DFT results

Compound & Symmetry & Case & Theory & Remark & Result & lab value \\
\hline
Co3 Fe1 Mn1 Pd3 & No. 10 & +3% biaxial strain in the (010) plane & PET-OMat-S (machine-learned potential) & - & energy relative to the unstrained cell 6.838 meV/atom; mean in-plane stress, positive in tension 2.549 GPa & - \\
As1 Nb1 P1 Ta1 & No. 44 & -1.5% biaxial strain in the (010) plane & DFT (PBEsol) & - & density of states within about 0.2 eV of the Fermi level 0.159 states/eV per atom; mean Fermi velocity 3.673 10⁵ m/s; energy relative to the unstrained cell 6.645 meV/atom; mean in-plane stress, positive in tension -4.248 GPa & - \\
In & I4/mmm & - & DFT (PBE) & - & volume 27.5 Å³ per atom & volume = 25.49 Å³/atom (diffraction) \\
O4 Si1 Ti1 & No. 65 & on the lattice of SnSiO4 & DFT (PBEsol) & - & hole mass (harmonic mean over directions) 1.680 m_e & - \\
Cd3 Se2 Te2 Zn1 & No. 156 & - & SCAN & doubtful: it includes the strain energy of another functional's geometry & formation energy -0.53 eV per atom & - \\
Cu1 Pr2 S4 & No. 139 & at 2 GPa & DFT (PBEsol) & - & volume 19.7 Å³ per atom & - \\
HfZrSi2S8 & P422 & - & PET-MAD-S 1.6 (machine-learned potential) & - & shear modulus (Hill average) 49.02 GPa; Young's modulus (Hill average) 127.5 GPa; elastic constant C11 163.3 GPa; elastic constant C12 90.90 GPa; elastic constant C13 61.93 GPa; elastic constant C33 199.6 GPa & - \\
Al1 Ga1 In2 S6 & No. 187 & at 3 GPa & GLLB-SC & - & electron effective mass 0.21 electron masses & - \\
B2 CoFe & No. 221 & at 6 GPa & DFT-LDA & without LO-TO splitting & highest zone-center phonon 249 cm⁻¹ & - \\
Co1 Ni2 Ru1 Si8 & No. 10 & +2.4% biaxial strain in the (001) plane & DFT (PBE) & - & density of states within about 0.4 eV of the Fermi level 0.309 states/eV per atom; energy relative to the unstrained cell 11.71 meV/atom; mean in-plane stress, positive in tension 5.632 GPa & - \\
Cr1 Ge1 Mn1 P1 & No. 8 & -2% uniaxial strain along [100] & LAK & doubtful & density of states within about 0.4 eV of the Fermi level 0.426 states/eV per atom; largest spin moment on one atom 2.642 μB & - \\
Cs2 F6 Ni1 Tl1 & No. 225 & - & PET-OMat-S (machine-learned potential) & without LO-TO splitting & highest zone-center phonon 362 cm⁻¹ & - \\
L12 PdCu3 & No. 221 & - & DFT (PBE) & - & volume 12.8 Å³ per atom & volume = 12.56 Å³/atom (diffraction) \\
Co3 Fe1 & No. 123 & +1% biaxial strain in the (100) plane & PET-OMat-S (machine-learned potential) & - & energy relative to the unstrained cell 2.299 meV/atom; mean in-plane stress, positive in tension 3.288 GPa & - \\
Ge2 Ni3 Pt1 Si2 & No. 6 & - & DFT (PBE) & - & formation energy -0.44 eV per atom & - \\
Ca2Ge & P63/mmc & at 4 GPa & DFT (PBEsol) & - & density of states within about 0.2 eV of the Fermi level 0.084 states/eV per atom & - \\
C1 Ti1 & No. 225 & on the lattice of HfC & r2SCAN meta-GGA & - & density of states within about 0.2 eV of the Fermi level 0.146 states/eV per atom & - \\
VGeSi & I4mm & - & SCAN & - & density of states within about 0.2 eV of the Fermi level 0.417 states/eV per atom; mean Fermi velocity 5.023 10⁵ m/s & - \\
O5 Ti1 W1 & No. 9 & - & HSE06 hybrid DFT & - & calculated smallest direct gap 3.281 eV & - \\
β-quartz SiO2 & - & +1.2% biaxial strain in the (0001) plane & HSE06@PBE & - & calculated band gap 7.43 eV & unstrained SiO2 (amorphous, fused silica): band gap = 9.0 eV (298 K) \\
LiMoP2O8 & P21/c & -3% uniaxial strain along [100] & CHGNet 0.3.0 (machine-learned potential) & - & volume 12.4 Å³ per atom & - \\
Ge1 Hf2 O8 Ta1 & No. 25 & at 1.5 GPa & DFT (PBEsol) & - & density of states within about 0.4 eV of the Fermi level 0.176 states/eV per atom & - \\
Si1 Yb1 & No. 63 & -0.8% uniaxial strain along [100] & MACE-MPA-0 (machine-learned potential) & - & volume 22.6 Å³ per atom & - \\
Ge1 Si1 Ti2 & No. 47 & +3% biaxial strain in the (001) plane & DFT-LDA & - & density of states within about 0.2 eV of the Fermi level 0.559 states/eV per atom; mean in-plane stress, positive in tension 4.982 GPa & - \\